Calculated properties

Formula; Symmetry; Case; Functional; Remark; Result; observed
Al8 Ge1 P7; P4̄m2, tetragonal; far pair; PET-MAD-S 1.6 (machine-learned potential); -; energy of the pair relative to the two isolated defects 0.042 eV; -
ordered Ta₀.₅Nb₀.₅N; Amm2, orthorhombic; neutral N vacancy (V_N), under +3% of biaxial strain in the (11-20) plane, 32-atom cell; GGA-PBE; -; "average outward displacement of the defect's nearest neighbors 0.008 angstrom; max. displacement of host atoms 0.057 angstrom"; -
manganese cobalt fluoride MnCoF₄; Cmmm, orthorhombic; (100) surface, 6.7 Å film; PET-OMat-S (machine-learned potential); not the ground state; specific surface energy 0.5 J m-2; -
aluminum tantalate (AlTaO₄); I4₁md, tetragonal; (110) surface, 4.6 Å film; GGA-PBE; -; electron affinity χ 4.1 eV; -
rubidium germanium chloride (RbGeCl₃); P2₁/m, monoclinic; (100) surface, 21.9 Å film; HSE06@PBE; -; calculated min. direct gap 4.665 eV; bulk RbGeCl3 (P21/m): optical gap 3.9 eV (powder, UV-visible absorption edge)
TiTaSi2; Immm; (100) surface, 8.9 Å film; LDA; doubtful: it includes the strain energy of another functional's geometry; specific surface energy 2.4 J m-2; -
tungsten molybdenum carbide WMo₂C₃; P6̄m2, hexagonal; (112̄0) surface, 5.8 Å film; r²SCAN; -; density of states within about 0.2 eV of the Fermi energy 0.527 states/eV per atom; -
ordered InGa₀.₅Al₀.₅O₃; P6̄m2, hexagonal; Cd replacing Al (Cd_Al), 1 in 4; WC; doubtful: it includes the strain energy of another functional's geometry; substitutional energy 6.5 eV; -